Simulation summary

Zn2CdTe3 in C2221 (+2.25% biaxial strain in (100), no Poisson relaxation) was studied in DFT (r2SCAN), where its calculated lowest direct band-gap energy E_dir equals 1.291 eV.
D022 Al3Ti in I4/mmm (at 3 GPa) was studied in EAM (force field) (remark: doubtful: it relaxed to a cell whose proportions differ from the given one's by over 8%), where its average volume per atom equals 16 Å³/atom.
Experiment gives SnCdCu2S4 (I-42m) at ambient pressure a band gap of 1.38 eV. Within hybrid DFT (HSE06), SnCdCu2S4 in P-3m1 (at 5 GPa) is found to have a calculated bandgap energy of 0.0 eV.
Within DFT (PBEsol), HfNiSi in F-43m (at 4 GPa) (remark: without LO-TO splitting) is found to have a highest-frequency Γ mode without LO–TO splitting of 322 cm⁻¹.
cristobalite-like GeSe2 in I-42d was studied in DFT (PBEsol), where its electron effective mass m* equals 0.54 m₀.
KH2PO3Te in Cm ([010] axis strained uniaxially by -1.2%) was studied in HSE06@PBE, where its calculated lowest direct band-gap energy E_dir equals 4.140 eV.
AlNiRuTi in P4mm was studied in DFT (PBEsol) (remark: doubtful), where its Drude plasma frequency for light polarized along c equals 1.600 eV and its ρ0λ along c equals 102.3 10⁻¹⁶ Ω m².
A 2D sheet of ReTaS4 was studied in DFT (PBEsol), where its calculated bandgap energy equals 1.4 eV.
Ga3Ta in I4/mmm was studied in DFT (PBEsol), where its resistivity–mean free path product in the basal plane equals 41.07 10⁻¹⁶ Ω m² and its ρ0λ along c equals 28.33 10⁻¹⁶ Ω m².
Within hybrid DFT (HSE06), AlIn2P2As in P3m1 is found to have a calculated bandgap energy of 1.3 eV.
Within DFT (r2SCAN), NiCoFe2 in P-6m2 is found to have a magnetic moment of 1.9 μB/atom.
ReTaB in Fmmm was studied in WC, where its average volume per atom equals 12 Å³/atom.
CrBr2 in P-1 was studied in vdW-DF-cx+U, where its largest single-site spin moment (m_max) equals 3.750 μ_B.
Within SevenNet-0+D3(BJ) (machine-learned potential), Ta2AgLiO6 in R3 is found to have an enthalpy of formation of -2.4 eV atom⁻¹.
C15 ZrMo2 in Fd-3m (-1.6% uniaxial strain along [110]) was studied in DFT (LDA), where its density of states within about 0.2 eV of the Fermi energy equals 0.560 states/eV per atom.
As measured, CdS (hexagonal, P63mc) has a Poisson's ratio of 0.38 (polycrystal, 293 K). As measured, CdS (hexagonal, class 6mm, P63mc) has a transverse speed of sound of 1800 m/s (piezoelectrically stiffened shear mode v4D). As measured, CdS (hexagonal, point group 6mm, P63mc) has a longitudinal speed of sound of 4500 m/s (single crystal, extensional mode). As measured, CdS (wurtzite, P63mc) has a Debye temperature of 219 K (0 K). CdS in P63mc was studied in PET-OMat-S (machine-learned potential), where its elastic constant C44 equals 15.76 GPa, its ν (Hill average) equals 0.349, its vL (polycrystal) equals 4.111 km/s, its shear sound speed (polycrystalline) equals 1.982 km/s and its θD from elastic constants equals 223.4 K.
Hg2Pr in P6/mmm (shear strain of +1.2% between the [1-100] and [0001] directions) was studied in SCAN (remark: not the ground state; doubtful: it relaxed to a cell whose proportions differ from the given one's by over 8%), where its density of states within about 0.2 eV of the Fermi energy equals 1.130 states/eV per atom, its average vF equals 2.639 10⁵ m/s, its spin polarisation in the vicinity of the Fermi level equals 64.76 %, its largest single-site spin moment (m_max) equals 2.219 μ_B, its strain energy equals -5.897 meV/atom and its σ_shear equals 0.227 GPa.
TiSn3S2Se6 in P3m1 (at 3 GPa) was studied in PBE+D3(BJ), where its length of lattice vector a equals 3.686 Å, its c lattice constant equals 22.58 Å, its volumetric mass density equals 5.888 g cm⁻³, its average nearest-neighbor distance equals 2.618 Å, its shortest Sn–neighbor distance in the first coordination shell equals 2.583 Å and its first-shell Sn bond distance (max.) equals 2.682 Å.
Within PET-OMAD-S (machine-learned potential), AlInPAs in Pmm2 ([001] axis strained uniaxially by -0.5%) is found to have a strain energy of 0.114 meV/atom and a uniaxial tensile stress (negative in compression) of -0.292 GPa.
Within DFT (PBE), PbSnSTe in R3m (at 6 GPa) (remark: doubtful: the gap is so narrow that the bands may be crossed or inverted) is found to have a calculated bandgap energy of 0.1 eV.
Within r²SCAN+rVV10, SnZnPbSe4 in I-4 is found to have an enthalpy of formation of -0.5 eV atom⁻¹.
Within DFT (LDA), InMo6As in Pm-3 is found to have a density of states within about 0.2 eV of the Fermi energy of 0.527 states/eV per atom.
Within DFT (PBE), ordered Ba0.5Ca0.5O in P-6m2 is found to have an orientationally averaged effective hole mass (harmonic average) of 0.913 m₀, a polycrystalline shear modulus in the Voigt-Reuss-Hill approximation of 27.70 GPa, an E_VRH of 74.29 GPa, an elastic constant C11 of 128.9 GPa and an elastic constant C12 of 67.68 GPa.
Ta3VS10 in P4mm was studied in vdW-DF-cx, where its density of states within about 0.4 eV of the Fermi energy equals 0.492 states/eV per atom, its spin polarisation in the vicinity of the Fermi level equals 16.74 % and its largest single-site spin moment (m_max) equals 0.729 μ_B.
cubic perovskite MgCsF3 (+3% strain along the [111] axis, no transverse cell relaxation) was studied in DFT (r2SCAN), where its electron effective mass m* equals 0.44 m₀.
KLaRuO4 in I4mm (+3% biaxial strain in the (001) plane) was studied in DFT (r2SCAN), where its average volume per atom equals 14 Å³/atom.
Within mBJ, AlCoNa2O4 in C2/m is found to have a calculated lowest direct band-gap energy E_dir of 4.209 eV.
Within vdW-DF-cx, GaAsP2Se6 in R3 is found to have an average volume per atom of 25 Å³/atom.
Within MACE-MPA-0 (machine-learned potential), MoTi in Cmmm (remark: without LO-TO splitting) is found to have a highest-frequency Γ mode without LO–TO splitting of 230 cm⁻¹.
Within PET-OMAD-S (machine-learned potential), AgIn2Au3 in C2/m (remark: doubtful: it relaxed to a cell whose proportions differ from the given one's by over 8%) is found to have an average volume per atom of 19 Å³/atom.
Within DFT (LDA), ZnPbS2 in P-6m2 (remark: doubtful: it includes the strain energy of another functional's geometry) is found to have an enthalpy of formation of -0.4 eV atom⁻¹.
SnNiCoSi in P4mm (-1.5% biaxial strain in (001), no Poisson relaxation) was studied in DFT (LDA), where its average vF equals 3.597 10⁵ m/s, its strain energy equals 7.029 meV/atom and its average in-plane stress (tensile positive) equals -5.785 GPa.